Calculated properties

crystal & space group & system & method & remark & result & expt. \\
\hline
Na3As-type sodium antimonide & - & - & HSEsol & - & atomic volume 29 Å3/atom & volume 29.48 Å³/atom (diffraction) \\
mullite-type BiMn2O5 & - & - & DFT-PBE & - & Mn spin moment 3.00 μ_B & - \\
omega-tungsten diboride & - & - & rev-vdW-DF2 & - & c33 681 GPa; c44 222 GPa; c66 224 GPa & - \\
cubic barium fluoride & Fm-3m & - & LAK & - & TO phonon wavenumber at the Brillouin zone centre 193 1/cm & zone-centre TO phonon 184 cm⁻¹ (fluorite, 298 K) \\
Sr(NO3)2 & Pa-3 & - & PBE+D3 & - & G_iso 12.1 GPa; E (polycrystalline average) 32.4 GPa; isotropic Poisson ratio ν 0.337; c11 43.1 GPa; c12 28.2 GPa; c13 28.2 GPa & shear modulus 11.5 GPa (293 K, Hill average of single-crystal elastic constants), Young's modulus 30.9 GPa (293 K, Hill average of single-crystal elastic constants), Poisson's ratio 0.347 (293 K, Hill average of single-crystal elastic constants), C11 42.55 GPa (cubic, single crystal, 293 K), C12 29.21 GPa (293 K, ultrasonic) \\
Ba2O6TaYb & Fm-3m & - & B3LYP & - & calculated direct gap Eg^dir 4.46 eV & - \\
GeP4Rb4S12 & C2/c & - & DFT-PBEsol & - & ΔEf -0.7 eV/atom & - \\
Mn2Al3Si3O11(OH)3 & P21/m & - & revPBE & - & compression modulus 114 GPa & - \\
Cu2CdSiS4 & Pmn21 & - & DFT-r2SCAN & - & ΔEf -0.6 eV/atom & - \\
CdCsSe3Sm & Cmcm & - & DFT-PBE & - & a 4.366 Å; lattice constant b 16.359 Å; c-axis length 11.353 Å & a = 4.3, b = 15.779, c = 11.201 Å (153 K, diffraction, on the paper's own axes) \\
wulfenite (PbMoO4) & I41/a & - & MS2 & - & c33 97.2 GPa; c44 25.7 GPa; c66 39.5 GPa & C33 95.2 GPa (experiment of Gabrielyan 1975), C44 26.4 GPa (wulfenite, single crystal, 298 K), C66 33.7 GPa (experiment of Coquin 1971) \\
AlCNb2 MAX phase & P6_3/mmc & - & DFT-HSE06 & - & Debye temperature θD 593 K & Debye temperature 577 K (211 MAX phase, from elastic constants) \\
CdCuO6Se2 & P2_1/c & - & r²SCAN0 & - & Cu spin moment 0.79 μ_B & - \\
BiO12P3Pb3 & Cc & structure relaxed at the r²SCAN level & HISS & - & calculated band-gap energy 5.7 eV & - \\
hexagonal yttrium orthoaluminate & P6_3/mmc & - & DFT-HSE06 & - & calculated band-gap energy 5.4 eV & - \\
iron pyroborate & P-1 & - & optB88-vdW & in its own antiferromagnetic order & total magnetic moment per atom 0.0 μB per atom & - \\
manganese tetraboride & P2_1/c & - & DFT (LDA) & - & total magnetic moment per atom 0.0 μB per atom & - \\
cerium monosilicide & Pnma & - & RPBE & - & total magnetic moment per atom 0.5 μB per atom & saturation moment per atom 0.875 μB (orthorhombic FeB-type, single crystal) \\
diamond-cubic germanium & - & - & revPBE+D3 & - & atomic volume 23 Å3/atom & volume 22.64 Å³/atom (298 K, diffraction) \\
potassium trihydrogen selenite & Pbcn & cell and ions relaxed in r2SCAN+rVV10 & r²SCAN0 & - & calculated band-gap energy 7.1 eV & optical gap 4.9 eV (single crystal, 298 K, approximate value, optical absorption edge) \\
fcc calcium & Fm-3m & - & DFT-PBEsol & - & total magnetic moment per atom 0.0 μB per atom & - \\
CoGe3La & I4mm & - & B3LYP & - & Co spin moment 0.00 μ_B & - \\
K3NaSe8Sn3 & P4/nbm & cell and ions relaxed in r2SCAN+rVV10 & PBE0 & - & calculated band-gap energy 3.1 eV & K3NaSe8Sn3 (tetragonal): band gap 2.2 eV \\
CeClMoO4 & Pc & - & DFT (LDA) & - & ΔEf -2.7 eV/atom & - \\
rocksalt lanthanum monoselenide & Fm-3m & - & DFT (LDA) & - & a 5.976 Å & a = 6.044 Å (diffraction) \\
A15 Nb3Sn & Pm-3n & - & rVV10 & - & compression modulus 161 GPa & bulk modulus 165 GPa (A15, 35 K, adiabatic) \\
monoclinic copper(II) fluoride & - & - & r²SCAN+rVV10 & - & atomic volume 11 Å3/atom & volume 11.57 Å³/atom (diffraction) \\
thorium monosilicide & Pnma & - & DFT-PBEsol & - & ΔEf -0.7 eV/atom & formation enthalpy -128 kJ/mol, or -0.6633 eV/atom (orthorhombic, 298 K) \\
chalcopyrite CuGaS2 & I-42d & - & LAK & - & calculated band-gap energy 1.4 eV & band gap 2.38 eV (chalcopyrite, 298 K) \\
Fe2GaMn & Fm-3m & - & DFT-PBEsol & - & a 5.615 Å & - \\
ytterbium dialuminide & Fd-3m & - & r²SCAN+D4 & - & ΔEf -0.5 eV/atom & - \\
TiAl3-type Pd3Ta & - & - & r²SCAN+D3 & - & atomic volume 15 Å3/atom & volume 15.01 Å³/atom (diffraction) \\